{"compound": "Ag₂BrCl", "space_group": "#166", "method": "HSE06@PBE", "theoretical minimum direct band gap [eV]": 2.052}
{"compound": "Cd₂MgS₃Se₃Zn₃", "space_group": "#157", "method": "PET-OMAD-S (machine-learned potential)", "formation energy [eV/atom]": -0.74}
{"compound": "PtPdSi (platinum palladium silicide)", "space_group": "#119", "system": "(100) surface, 8.0 Å thick", "method": "DFT-PBEsol", "remark": "doubtful", "mean density of states in a window of roughly ±0.2 eV centred on E_F [states/eV per atom]": 0.419}
{"compound": "spinel ZnCr2S4", "space_group": "Fd-3m", "method": "DFT-PBE", "a-axis lattice constant [Å]": 10.03, "volumetric mass density [g/cc]": 3.913, "mean distance to the closest neighbouring atom [Å]": 2.370, "mean interatomic distance between chromium and its 6 nearest neighbouring atoms [Å]": 2.408, "expt.": "a = 9.94 Å (H1_1 (spinel type), diffraction), density = 4.04 g/cm³ (kalininite)"}
{"compound": "CNNbZr", "space_group": "#160", "method": "DFT-PBEsol", "a-axis lattice constant [Å]": 3.186, "unit-cell parameter c [Å]": 15.67, "volumetric mass density [g/cc]": 7.604, "mean distance to the closest neighbouring atom [Å]": 2.233, "shortest interatomic distance [Å]": 2.204}
{"compound": "CNZr₂", "space_group": "#123", "system": "chlorine atom occupying a carbon lattice site (ClC), substitution level 1/8", "method": "SevenNet-l3i5 (machine-learned potential)", "energy of substitution [eV]": 0.62}
{"compound": "zinc silicon nitride(11-20)", "space_group": "#156", "system": "4.6 Å thick", "method": "PET-MAD-S 1.6 (machine-learned potential)", "surface energy per unit area [J m⁻²]": 1.50}
{"compound": "GeSb₄Se₄SnTe₄", "system": "atomically thin sheet", "method": "PET-OMAD-S (machine-learned potential)", "formation energy [eV/atom]": -0.18}
{"compound": "BaSnF4", "space_group": "P4/nmm", "system": "sheet, 2 layers", "method": "PBEsol+D3", "remark": "doubtful", "directional harmonic mean hole mass ⟨1/m_h*⟩⁻¹ [m₀]": 2.442}
{"compound": "PdPtGe (palladium platinum germanide)", "space_group": "#8", "system": "lead atom occupying a germanium lattice site (PbGe) (next to 4 Pd and 5 Pt), substitution level 1/9", "method": "optB88-vdW", "energy of substitution [eV]": 1.84}
{"compound": "CoCuAl₂ intermetallic", "space_group": "#123", "method": "DFT-r2SCAN", "net spin moment [μB/atom]": 0.14}
{"compound": "Cu₂CdSnTe₄ (copper cadmium tin telluride)", "space_group": "#42", "method": "DFT-HSE06", "theoretical E_g [eV]": 0.64}
{"compound": "γ-InSe", "space_group": "R3m", "system": "Cd substituting for In (site 1 of 2), 1 in 14", "method": "PBE+D3(BJ)", "energy of substitution [eV]": 0.68}
{"compound": "trigermanium tetranitride", "space_group": "#159", "system": "neutral nitrogen vacancy (VN) (site 3 of 4), 28-atom host supercell, N-rich regime", "method": "SevenNet-0 (machine-learned potential)", "formation energy E_f [eV]": 1.90}
{"compound": "Ru₂Co₃Si₅ (ruthenium cobalt silicide)", "space_group": "#123", "system": "(110) surface, 6.1 Å thick", "method": "DFT-r2SCAN", "remark": "doubtful: it includes the strain energy of another functional's geometry", "surface energy per unit area [J m⁻²]": 1.16}
{"compound": "WSe2", "system": "neutral W vacancy in a sheet, 36-atom cell", "method": "DFT-HSE06", "remark": "doubtful", "IP [eV]": 5.23}
{"compound": "Hf₃SnSe₈ (hafnium tin selenide)", "space_group": "#164", "system": "neutral selenium vacancy (VSe) (next to 3 Hf), 36-site supercell", "method": "rev-vdW-DF2", "mean density of states in a window of roughly ±0.4 eV centred on E_F [states/eV per atom]": 0.143}
{"compound": "Al₅As₃GaP₃", "space_group": "#1", "system": "antimony atom occupying an arsenic lattice site (SbAs) (site 2 of 3), substitution level 1/6", "method": "DFT-PBE", "a-axis lattice constant [Å]": 3.999, "lattice parameter b [Å]": 6.935, "unit-cell parameter c [Å]": 10.57, "average of the 4 shortest interatomic distances from the doping site [Å]": 2.601, "atomic volume change ΔΩ/Ω_0 [%]": 2.068}
{"compound": "Mg3SeTe2", "space_group": "Imm2", "system": "Li substituting for Mg (next to 1 Se and 3 Te), 1 in 15", "method": "DFT-PBE", "theoretical widest band gap in the vicinity of the Fermi level [eV]": 1.658, "theoretical HOMO-LUMO gap [eV]": 0.000}
{"compound": "ZnPb intermetallic", "space_group": "#221", "system": "(110) surface, 7.8 Å thick", "method": "DFT-r2SCAN", "remark": "doubtful: it includes the strain energy of another functional's geometry", "surface energy per unit area [J m⁻²]": 0.36}
{"compound": "rubidium tetrachloroplatinate(II)", "space_group": "#123", "system": "palladium atom occupying a platinum lattice site (PdPt), substitution level 1/4", "method": "DFT-r2SCAN", "energy of substitution [eV]": -0.30}
{"compound": "HfTa₂Si₆ (hafnium tantalum silicide)", "space_group": "#21", "system": "(001) surface, 6.6 Å thick", "method": "SevenNet-0 (machine-learned potential)", "surface energy per unit area [J m⁻²]": 1.66}
{"compound": "TiCoSi₄ (titanium cobalt silicide)", "space_group": "#38", "system": "(010) surface, 5.2 Å thick", "method": "DFT-r2SCAN", "remark": "doubtful: the cell's symmetry or starting geometry may have kept it from a lower structure", "workfunction [eV]": 4.51}
{"compound": "epsilon-titanium(II) oxide", "method": "MACE-MPA-0 (machine-learned potential)", "volume [A^3/atom]": 10.3, "expt.": "TiO (Fm-3m): volume = 9.89 Å³/atom (diffraction)"}
{"compound": "2H-elemental silicon", "method": "DFT-PBEsol", "Voigt–Reuss–Hill shear modulus [GPa]": 60.59, "Young's modulus E in the Hill approximation [GPa]": 149.6, "elastic modulus C11 [GPa]": 185.2, "elastic modulus C12 [GPa]": 54.08, "elastic modulus C13 [GPa]": 38.61, "elastic modulus C33 [GPa]": 211.2, "expt.": "Si (Fd-3m): shear modulus = 66.2 GPa; Si (diamond, Fd-3m): Young's modulus = 169 GPa (298 K, in the (111) plane)"}
{"compound": "L10-ordered GaMn", "method": "DFT-r2SCAN", "mean density of states in a window of roughly ±0.2 eV centred on E_F [states/eV per atom]": 0.512, "avg. Fermi velocity v_F [10⁵ m/s]": 5.074, "spin polarisation near the Fermi level [%]": -19.44, "highest spin magnetic moment among all atomic sites [Bohr magnetons]": 2.992}
{"compound": "rock-salt indium mononitride", "system": "neutral carbon at an interstitial site (Cᵢ), 32-site supercell", "method": "DFT-PBE", "maximum displacement of a host atom from its unrelaxed position [Å]": 0.643}
{"compound": "Sc₅InN₆ (scandium indium nitride)", "space_group": "#65", "system": "(010) surface, 13.7 Å thick", "method": "DFT-PBE", "surface energy per unit area [J m⁻²]": 1.14}
{"compound": "TiVO4", "space_group": "Cmcm", "method": "DFT-r2SCAN", "net spin moment [μB/atom]": 0.17}
{"compound": "wurtzite AlAs", "space_group": "P63mc", "system": "neutral As vacancy, 36-atom cell", "method": "DFT (LDA)", "average outward displacement of the defect's nearest neighbors [Å]": -0.271, "maximum displacement of a host atom from its unrelaxed position [Å]": 0.502}
{"compound": "HfMoN₂ (hafnium molybdenum nitride)", "space_group": "#187", "system": "neutral nitrogen vacancy (VN) (next to 3 Hf and 2 Mo), 32-atom cell, chemical potentials of the pure elements", "method": "PET-OMAD-S (machine-learned potential)", "formation energy E_f [eV]": 2.32}
{"compound": "CHf₂N₂Zr", "space_group": "#5", "method": "DFT-PBEsol", "theoretical E_g [eV]": 0.00}